Simulation summary

Formula & Symmetry & Functional & Remark & Result & experiment \\
\hline
Y2CoGa8 & No. 123 & r2SCAN & - & permittivity at 633 nm (ε1) -5.4; permittivity at 633 nm (ε2) 33 & - \\
Zr3Cu6Ga5 & Immm & r2SCAN & - & permittivity at 633 nm (ε1) -0.12; permittivity at 633 nm (ε2) 19 & - \\
Bi2GeO5 & C2/c & r2SCAN & - & volume 16 Å³ per atom & Bi2GeO5 (Cmc21): volume 14.46 Å³/atom (diffraction) \\
Ca8Ni2Ag & No. 2 & r2SCAN & metallic, and in good metals electrons carry most of the heat & bulk over shear modulus 2.16; longitudinal sound speed 3.93 km/s; transverse sound speed 2.11 km/s; mean sound speed 2.35 km/s; Debye temperature 222 K; minimum lattice thermal conductivity 0.45 W/(m K) & - \\
Mg3Cu & No. 62 & r2SCAN & - & field gradient Vzz (Cu) 1.16 ×10²¹ V/m²; field gradient's asymmetry (Cu) 0.60; quadrupole coupling size (Cu) 6.18 MHz; highest NQR line (Cu) 3.27 MHz & - \\
Tl2Ag2Se3S & C2 & r2SCAN+rVV10 & - & field gradient Vzz (Tl) 4.12 ×10²¹ V/m²; field gradient's asymmetry (Tl) 0.39; field gradient Vzz (Ag) -5.32 ×10²¹ V/m²; field gradient's asymmetry (Ag) 0.99; field gradient Vzz (S) -8.36 ×10²¹ V/m²; field gradient's asymmetry (S) 0.71 & - \\
Ta6Nb5 & No. 12 & r2SCAN & - & elastic constant (C44) 54.1 GPa; elastic constant (C55) 55.1 GPa; elastic constant (C66) 55.7 GPa; elastic constant (C15) 0.6 GPa; elastic constant (C25) -5.8 GPa; elastic constant (C35) 6.5 GPa & - \\
BiGa2O2(AsO4) & No. 15 & HSE06 & - & computed least direct gap 3.44 eV; computed band gap with spin-orbit coupling 3.21 eV; computed least direct gap with spin-orbit coupling 3.21 eV & - \\
Ba5Mg4Ag & No. 123 & r2SCAN & - & unscreened plasma energy of free electrons 3.58 eV; least unscreened plasma energy over polarisations 3.19 eV; lowest plasmon 8.47 eV; sunlight absorbed by an opaque piece 43 %; daylight through a 10 nm film 34 %; width of hyperbolic range 0.00 eV & - \\
SrCaLa2Se4 & No. 10 & r2SCAN+rVV10 & - & elastic constant (C44) 52.1 GPa; elastic constant (C55) 52.0 GPa; elastic constant (C66) 37.6 GPa; elastic constant (C15) -21.4 GPa; elastic constant (C25) 21.5 GPa; elastic constant (C35) 0.1 GPa & - \\
MgTcBr6 & P-31m & r2SCAN+rVV10 & - & mean spins with what they induce (Tc) 3 μB & - \\
CsCeHgBr6 & No. 149 & r2SCAN+rVV10 & - & electron density of states mass 0.73 m_e; effective density of conduction states at 300 K 1.6e+19 per cm³; distance to the next conduction band of its spin 0.31 eV; distance to the conduction bottom of the other spin 0.03 eV; hole density of states mass 22 m_e; effective density of valence states at 300 K 2.6e+21 per cm³ & - \\
C16H14Ag4I5N & No. 7 & r2SCAN+rVV10 & - & field gradient Vzz (N) -2.98 ×10²¹ V/m²; field gradient's asymmetry (N) 0.24; quadrupole coupling size (N) 1.47 MHz; highest NQR line (N) 1.20 MHz & - \\
C19H11NO3 & No. 2 & r2SCAN+rVV10 & - & computed least direct gap 2.24 eV & - \\
calcium manganese oxide & No. 139 & r2SCAN+U & - & energy above hull 32 meV/atom; density 4.60 g/cm³ & - \\
ScCu5Al7 & No. 44 & r2SCAN & - & bulk modulus 123 GPa & - \\
La2Pd2Cu & No. 71 & r2SCAN & - & elastic constant (C11) 124 GPa; elastic constant (C12) 74.2 GPa; elastic constant (C13) 68.2 GPa; elastic constant (C22) 107 GPa; elastic constant (C23) 57.8 GPa; elastic constant (C33) 117 GPa & - \\
Hf6IrSe2 & P-62m & r2SCAN & - & colour CIELAB (L*) 80; colour CIELAB (a*) 2; colour CIELAB (b*) 2; colour CIELAB (C*) 3 & - \\
BaLa2Mn3O9 & No. 165 & r2SCAN+U & - & nearest neighbours (Mn–O) 1.96 Å; nearest neighbours (La–O) 2.51 Å; nearest neighbours (Ba–O) 2.68 Å & - \\
Hf2V3W & No. 166 & r2SCAN & - & log moment slope with log volume 16.5; hydrostatic bulk modulus 150 GPa & - \\
lanthanum nickel manganese oxide & No. 14 & r2SCAN+U & - & other spins edge below the valence band top 0.59 eV; other spins edge above the conduction band bottom 1.04 eV & - \\
C6H12F6O8S4Sr & No. 15 & r2SCAN+rVV10 & - & volume 11 Å³ per atom & volume 12.12 Å³/atom (143 K, diffraction) \\
SrI2·6H2O & No. 150 & r2SCAN+rVV10 & - & field gradient Vzz (Sr) 0.12 ×10²¹ V/m²; field gradient's asymmetry (Sr) 0.00; quadrupole coupling size (Sr) 0.882 MHz; highest NQR line (Sr) 0.147 MHz; field gradient Vzz (I) -11.4 ×10²¹ V/m²; field gradient's asymmetry (I) 0.00 & - \\
Sr2NiBr6 & P21/c & r2SCAN+U+rVV10 & - & field gradient Vzz (Sr) -2.63 ×10²¹ V/m²; field gradient's asymmetry (Sr) 0.32; quadrupole coupling size (Sr) 19.4 MHz; highest NQR line (Sr) 3.21 MHz; field gradient Vzz (Ni) 2.84 ×10²¹ V/m²; field gradient's asymmetry (Ni) 0.96 & - \\
MgFeRh2C & No. 123 & r2SCAN & - & interband ε2 (0.5 eV) 37; interband ε2 (0.75 eV) 41; interband ε2 (1 eV) 29; interband ε2 (1.25 eV) 32; interband ε2 (1.5 eV) 26; interband ε2 (2 eV) 19 & - \\
BiTh4Te3 & No. 123 & r2SCAN+rVV10 & - & computed band gap with spin-orbit coupling 0.00 eV & - \\
RbEuS2 & No. 166 & r2SCAN+rVV10 & - & bulk modulus 41 GPa & - \\
FePtTe4 & No. 10 & r2SCAN+rVV10 & - & electrons per atom (filled shells, Fe 3d) 6.7; band centre from the Fermi level (filled shells, Fe 3d) -2.55 eV; electrons per atom (filled shells, Pt 5d) 8.9; band centre from the Fermi level (filled shells, Pt 5d) -4.15 eV; electrons per atom (filled shells, Te 5s) 1.9; band centre from the Fermi level (filled shells, Te 5s) -11.70 eV & - \\
BaSrIn4 & No. 187 & r2SCAN & - & formation energy -0.6 eV per atom & - \\
Ca3BiP & No. 12 & r2SCAN+rVV10 & - & mean Bader charge (Ca) 1.38 e; mean Bader charge (Bi) -2.05 e; mean Bader charge (P) -2.08 e & - \\
ScZr2Sn & No. 123 & r2SCAN & - & mean Bader basin volume (Sc) 13.2 Å³; mean Bader basin volume (Zr) 21.6 Å³; mean Bader basin volume (Sn) 32.8 Å³ & - \\
K3Ra2AmO6 & C2/m & r2SCAN shifted to the HSE06 gap & - & refractive index at 589 nm (nearly perpendicular to the ab plane) 1.89; refractive index at 589 nm (at 6° from a) 1.96; refractive index at 589 nm (along b) 1.97 & - \\